LiThRhPb [F-43m] was studied in HSE06 hybrid DFT, where its calculated band gap equals 1.05 eV. Within r2SCAN meta-GGA, SmMnB2 [Pnma] (remark: 4f levels left out) is found to have a calculated band gap of 0.00 eV. Within r2SCAN meta-GGA, Lu2HgF8 [Cm] is found to have a calculated band gap of 3.47 eV. Within GGA-PBE, Nb9C8S2 [P-6m2] is found to have a calculated band gap of 0.00 eV. Within HSE06 hybrid DFT, NbOI3 [P-42_1m] is found to have a calculated band gap of 1.42 eV. Within HSE06 hybrid DFT, NiI4 [C2/m] is found to have a calculated band gap of 0.68 eV. Within r²SCAN+U, NaMnO3 [R-3] is found to have a calculated band gap of 0.00 eV. Cd2GeSiAs4 [I-4] was studied in r²SCAN+rVV10, where its calculated band gap equals 0.65 eV. LuCoGaO4 [R3m] was studied in r²SCAN+U, where its calculated band gap equals 2.23 eV. Within r2SCAN meta-GGA, KAuF4 [Cc] is found to have a calculated band gap of 3.18 eV. Within HSE06 hybrid DFT, half-Heusler HfCoBi is found to have a calculated band gap of 1.22 eV. Within r²SCAN+U, NiO(OH) [Pmn21] is found to have a calculated band gap of 0.00 eV. Experimentally, NiO(OH) (phase not stated) has an optical gap of 1.75 eV (approximate, n-type, charged electrode material, optical absorption). Within HSE06 hybrid DFT, demicheleite-(Cl) (BiSCl) [Pnma] is found to have a calculated band gap of 2.55 eV. In the lab, it shows a band gap of 1.9 eV (powder). Within HSE06 hybrid DFT, CrTaN2 [P6_3/mmc] is found to have a calculated band gap of 0.00 eV. Cs2Pd3S4 [Fmmm] was studied in r²SCAN+rVV10, where its calculated band gap equals 1.49 eV. MgAlB2 [R3m] was studied in r2SCAN meta-GGA, where its calculated band gap equals 0.00 eV. Within HSE06 hybrid DFT, NaLiTe [P6_3/mmc] is found to have a calculated band gap of 2.92 eV. Mg2Ni3O8 [R3m] (no spin) was studied in r²SCAN+U, where its calculated band gap equals 0.99 eV. NaBaH3 [Pm-3m] was studied in GW (G₀W₀@r²SCAN), where its calculated band gap equals 4.19 eV. Within HSE06 hybrid DFT, LaPdAs [P6_3/mmc] is found to have a calculated band gap of 0.00 eV. Within HSE06 hybrid DFT, HoO(OH) [R3m] (remark: 4f levels left out) is found to have a calculated band gap of 6.27 eV. MgZrOsSn [F-43m] was studied in HSE06 hybrid DFT, where its calculated band gap equals 1.03 eV. WC-type ReC was studied in r2SCAN meta-GGA, where its calculated band gap equals 0.00 eV. KMgInSb2 [I-4m2] was studied in HSE06 hybrid DFT, where its calculated band gap equals 0.56 eV.